Calculated properties

compound; space group; case; functional; remark; result; measured
ZrAl₂; No. 70; -; PET-OMAD-S (machine-learned potential); -; ΔEf -0.28 eV/atom; ZrAl2 (P63/mmc): formation enthalpy -162 kJ/mol (Knudsen effusion)
WMoS₃Se; No. 8; ε_biax = +3% in the (100) plane; GFN1-xTB (tight binding); -; calculated VBM–CBM gap 0.66 eV; -
CuPt-ordered In₂PAs; -; +0.5% [0001] uniaxial strain; DFT-r2SCAN; without LO-TO splitting; highest optical phonon frequency at Γ 302 1/cm; -
GeSi₂O₆; No. 5; -1.2% [001] uniaxial strain; MACE-MPA-0 (machine-learned potential); -; "total energy per atom referenced to zero strain 0.562 meV per atom; uniaxial stress (tension positive) -1.097 GPa"; -
hexagonal-diamond Ge; -; +2% [112̄0] uniaxial strain; Tersoff (force field); without LO-TO splitting; highest optical phonon frequency at Γ 328 1/cm; unstrained Ge (4-layer polytype, P63/mmc): highest zone-centre phonon 299 cm⁻¹ (powder, Raman)
Ga₂Al₂GeO₈; No. 12; +2.4% [001] uniaxial strain; DFT-PBE; -; "total energy per atom referenced to zero strain 4.008 meV per atom; uniaxial stress (tension positive) 5.053 GPa"; -
HfNbN₂; No. 59; -; PET-OMat-S (machine-learned potential); -; mean atomic volume 11.3 A^3/atom; -
PbBi₂Te₄; No. 119; -; GFN1-xTB (tight binding); -; mean atomic volume 32.3 A^3/atom; -
GaAl₃As₃Sb; No. 44; -; PET-OMat-S (machine-learned potential); -; K0 59 GPa; -
In₃AlSb₄; No. 8; -; DFT-r2SCAN; -; "cell parameter a 29.96 Å; lattice constant b 4.578 Å; unit-cell parameter c 7.903 Å; mass density 5.281 g cm⁻³; nearest-neighbor distance averaged over all atoms 2.772 Å"; -
MgCoO₃; No. 221; -; DFT-PBEsol; -; "mass density 4.502 g cm⁻³; nearest-neighbor distance averaged over all atoms 1.973 Å; cell parameter a 3.644 Å; mean distance between the magnesium site and the 12 closest atoms 2.577 Å"; -
Au2ClBr; Amm2; -; DFT-PBEsol; -; "mass density 10.16 g cm⁻³; nearest-neighbor distance averaged over all atoms 2.744 Å; cell parameter a 3.557 Å; lattice constant b 4.021 Å; unit-cell parameter c 11.64 Å; average distance from the Au site to the atoms in its nearest-neighbour shell 2.756 Å"; -
CdMg₂Se₃; No. 164; -; DFT-PBE; -; ΔEf -0.97 eV/atom; -
Sr₄As₂O; No. 139; -; DFT-PBE; -; calculated direct band gap 1.230 eV; -
In3GaTeSe3; P3m1; +2.4% biaxial strain in the (0001) plane; PBE+D3(BJ); -; mean atomic volume 30.3 A^3/atom; -
InGaN₂; No. 156; +1% [0001] uniaxial strain; DFT-PBEsol; -; "cell parameter a 3.343 Å; unit-cell parameter c 11.10 Å; mass density 6.573 g cm⁻³; nearest-neighbor distance averaged over all atoms 2.014 Å; shortest N–neighbor distance in the first coordination shell 1.934 Å; d_max from N to its first coordination shell 2.178 Å"; -
Cd₃PAs; No. 156; 2 GPa; revPBE+D3(BJ); -; density of states N(E) averaged over approximately EF ± 0.2 eV 0.181 states/eV per atom; -
Sc5In2GaN8; Cm; +0.75% uniaxial strain along [100]; DFT-PBEsol; -; "orientationally averaged effective hole mass (harmonic average) 0.741 m₀; total energy per atom referenced to zero strain 0.651 meV per atom; uniaxial stress (tension positive) 2.658 GPa"; -
NiHfO₃; No. 148; spin-restricted; PBE+U; doubtful: it includes the strain energy of another functional's geometry; total energy relative to the FM-initialised calculation 3374 meV per Ni atom; -
ZrTi₂; No. 191; ε_biax = +1% in the (0001) plane; SevenNet-0 (machine-learned potential); -; lowest zone-center optical phonon frequency (negative if imaginary) -56.70 1/cm; -
BaFe3Mn4O12; Im-3; -; PBE+U; -; ΔEf -1.88 eV/atom; -
Al3AsSb2; P3m1; -; PET-OMat-S (machine-learned potential); -; ΔEf -0.22 eV/atom; -
Zn₂HgSeTe₂; No. 156; -; WC; -; lowest zone-center optical phonon frequency (negative if imaginary) 18.98 1/cm; -
WTi₂VS₈; No. 35; ε_biax = +3.6% in the (001) plane; GFN1-xTB (tight binding); doubtful: it relaxed to a cell whose proportions differ from the given one's by over 8%; "density of states N(E) averaged over approximately EF ± 0.4 eV 1.378 states/eV per atom; total energy per atom referenced to zero strain 20.16 meV per atom; ⟨σ∥⟩ (tension positive) 4.670 GPa"; -